Q: What does HSE06@PBE give for CaCO3 (space group Pnma, no. 62) ((001)-plane biaxial strain: +2.4%, cell clamped out of plane)?
A: The calculated energy gap is 6.93 eV.

Task: estimate the HSE06 result for HfSi3O8 (space group Pmm2, no. 25).
Answer: calculated energy gap 5.23 eV

Task: estimate the HSE06@PBE result for HgZnS2 (space group R3m, no. 160).
Answer: calculated energy gap 1.41 eV

Task: estimate the LDA result for Cu2InGaO4 (space group C2/m, no. 12) (uniaxial strain ∥ [001]: +2%, transverse dimensions constant).
Answer: calculated energy gap 0.46 eV

Task: estimate the RPBE result for TiNbMo2 (space group Imm2, no. 44).
Answer: calculated energy gap 0.00 eV

Task: estimate the revPBE+D3(BJ) result for Ca2PbSnO6 (space group P4/mmm, no. 123).
Answer: calculated energy gap 0.00 eV

Q: What does B3LYP give for Cs2Rb2Cl3Br (space group P4mm, no. 99)?
A: The calculated energy gap is 6.14 eV.

Task: estimate the GW (G0W0@PBE) result for Rb2VNbO6 (space group Fm-3m, no. 225) (in the Rb2TaNbO6 lattice).
Answer: calculated energy gap 0.96 eV

Task: estimate the GW (G0W0@PBE) result for half-Heusler HfNiSi ((001)-plane biaxial strain: -2.25%, cell clamped out of plane).
Answer: calculated energy gap 1.27 eV

Task: estimate the rev-vdW-DF2 result for 2H-WSe2.
Answer: calculated energy gap 0.94 eV
Experiment gives WSe2 (P63/mmc) a band gap of 1.2 eV (n-type).

Task: estimate the rSCAN result for Ge2SbAlTe5 (space group P3m1).
Answer: calculated energy gap 0.00 eV

Task: estimate the r²SCAN+D3(BJ)-ATM result for KLiAu2S2 (space group Amm2, no. 38) (ε_biax = -0.8% in the (001) plane).
Answer: calculated energy gap 2.10 eV

Q: What does LDA give for GaAl3O6 (space group R3, no. 146) (ε_biax = +0.75% in the (0001) plane)?
A: The calculated energy gap is 4.98 eV.
As measured, GaAl3O6 (alloy, R-3c) has a band gap of 7.88 eV (film, XPS energy-loss onset).

Q: What does HSE06@PBE give for CsRbSiBrI5 (space group Imm2, no. 44) ((001)-plane biaxial strain: +2.4%, cell clamped out of plane)?
A: The calculated energy gap is 1.25 eV.

Task: estimate the HSE06@PBE result for CsRb3H4 (space group Pm-3m, no. 221).
Answer: calculated energy gap 3.37 eV

Task: estimate the PBE result for In2GaAlSbAs3 (space group Cm, no. 8) (-4.5% uniaxial deformation along [100]) (remark: doubtful: the gap is so narrow that the bands may be crossed or inverted).
Answer: calculated energy gap 0.04 eV

Task: estimate the HSE03 result for LaLuTi2O6 (space group I-42m).
Answer: calculated energy gap 0.00 eV

Task: estimate the PW91 result for In3PAsBi (space group Pm) (on the lattice of In3PAsSb).
Answer: calculated energy gap 0.00 eV

Q: What does TPSS give for LaYNb2O8 (space group P2) (+1.5% biaxial strain in the (100) plane)?
A: The calculated energy gap is 3.57 eV.

Task: estimate the GW (G0W0@PBEsol) result for ZrTiO4 (space group I-4m2, no. 119).
Answer: calculated energy gap 3.81 eV
In experiments on ZrTiO4 (alloy, Pbcn), the band gap is 3.65 eV (diffuse reflectance at room temperature).

Task: estimate the HSE06@PBE result for Ge4SSe2Te (space group Pm, no. 6) ((001)-plane biaxial strain: +1%, cell clamped out of plane).
Answer: calculated energy gap 1.17 eV

Task: estimate the HSE06 result for Cd3ZnSeTe3 (space group R3m, no. 160) (under 1.5 GPa pressure).
Answer: calculated energy gap 1.29 eV

Task: estimate the PBE0 result for Pb2TiSnO6 (space group P4/mmm, no. 123) (in the Ba2TiSnO6 lattice).
Answer: calculated energy gap 3.78 eV

Q: What does PBE give for Co2GeSi (space group P21, no. 4) (ε_biax = -1% in the (001) plane)?
A: The calculated energy gap is 0.00 eV.

Q: What does optB88-vdW give for BaRu2As2 (space group I4/mmm, no. 139) (under 20 GPa pressure)?
A: The calculated energy gap is 0.00 eV.

Q: What does HSE06@PBE give for thenardite (Na2SO4) (space group Fddd) (+3% uniaxial strain along [100])?
A: The calculated energy gap is 7.24 eV.

Q: What does PBE give for Al2AsSb (space group P-4m2, no. 115)?
A: The calculated energy gap is 0.71 eV.

Q: What does rev-vdW-DF2 give for YGe2SbTe5 (space group P3m1, no. 156) (under 4 GPa pressure)?
A: The calculated energy gap is 0.33 eV.

Task: estimate the HSE06@PBE result for Ag2TaNbO6 (space group R-3, no. 148) (+2% uniaxial deformation along [0001]).
Answer: calculated energy gap 3.36 eV

Task: estimate the PBE+D3(BJ) result for Ga3Al4As7 (space group R3m, no. 160) (R3m configuration, 29% heteroatomic pairs).
Answer: calculated energy gap 0.75 eV

Task: estimate the HSE06@PBE result for SnO2 (space group P3221).
Answer: calculated energy gap 3.42 eV
Experimentally, SnO2 (phase not stated) has a band gap of 3.5 eV (before swift heavy ion irradiation).

Q: What does HSE06@PBE give for a two-dimensional structure of Sn2SSe (in-plane uniaxial ε = +0.8%, ⊥ shortest lattice translation)?
A: The calculated energy gap is 1.45 eV.